Calculated properties

With DFT-PBEsol, we obtain for CoCuAl2 (Fm-3m, No. 225) (at the lattice parameters of IrCuAl2) a density of states within about 0.2 eV of the Fermi level of 0.581 states/eV per atom, a mean Fermi velocity of 5.096 10⁵ m/s, a largest spin moment on one atom of 0.000 μB, a Drude plasma energy (mean over directions) of 5.875 eV and a resistivity times mean free path, ρλ (mean over directions) of 8.269 10⁻¹⁶ Ω m².

With rMS-RPBEl, we obtain for Hf2IrAg (P4/mmm, No. 123) a density of states within about 0.2 eV of the Fermi level of 0.712 states/eV per atom and a mean Fermi velocity of 4.010 10⁵ m/s.

Calculations on FeB (P-6m2, No. 187) (biaxially strained by +2.25% in the (11-20) plane, cell otherwise fixed) with MS-PBEl yield a density of states within about 0.2 eV of the Fermi level of 0.434 states/eV per atom, a mean Fermi velocity of 3.673 10⁵ m/s, an energy relative to the unstrained cell of 18.41 meV/atom and a mean in-plane stress, positive in tension of 15.70 GPa.

Calculations on BaCdPb (P63/mmc) with DFT (r2SCAN) yield a density of states within about 0.2 eV of the Fermi level of 0.073 states/eV per atom.

With DFT-PBEsol, we obtain for HfNb5 (Cmmm, No. 65) (at 7.5 GPa) a density of states within about 0.2 eV of the Fermi level of 1.406 states/eV per atom.

With hybrid DFT (HSE06), we obtain for IrCu (P4/nmm) (on the lattice of AgCu) a density of states within about 0.2 eV of the Fermi level of 0.455 states/eV per atom and a mean Fermi velocity of 4.007 10⁵ m/s.

Calculations on L10 NiFe with optPBE-vdW yield a density of states within about 0.2 eV of the Fermi level of 0.645 states/eV per atom, a mean Fermi velocity of 4.434 10⁵ m/s, a spin polarisation near the Fermi level of -46.96 % and a largest spin moment on one atom of 2.632 μB. When NiFe (alloy, Fm-3m) is measured, the ordered moment is 2.6 μB (for Fe, neutron diffuse scattering).

Calculations on CuFeSb (P4/nmm, No. 129) with hybrid DFT (HSE06) yield a density of states within about 0.2 eV of the Fermi level of 0.220 states/eV per atom, a spin polarisation near the Fermi level of 20.99 % and a largest spin moment on one atom of 3.028 μB. In experiments on it, the ordered moment is 1.5 μB (for Fe, neutron powder diffraction).

With hybrid DFT (HSE06), we obtain for Pb3Ge5 (Pmm2, No. 25) (at the lattice parameters of Sn3Ge5) a density of states within about 0.2 eV of the Fermi level of 0.100 states/eV per atom.

Calculations on PdIn (Pm-3m, No. 221) (+1% biaxial strain parallel to (111)) with r2SCAN+rVV10 yield a density of states within about 0.2 eV of the Fermi level of 0.314 states/eV per atom, a mean Fermi velocity of 11.05 10⁵ m/s, an energy relative to the unstrained cell of 1.823 meV/atom and a mean in-plane stress, positive in tension of 1.967 GPa.

Calculations on Ti3Rh (Cmcm, No. 63) with optPBE-vdW yield a density of states within about 0.2 eV of the Fermi level of 1.060 states/eV per atom.

With r2SCAN+SOC, we obtain for Ti2ZnGe3 (Amm2) (+1% biaxial strain in the (100) plane) a density of states within about 0.2 eV of the Fermi level of 0.474 states/eV per atom, an energy relative to the unstrained cell of 1.931 meV/atom and a mean in-plane stress, positive in tension of 1.911 GPa.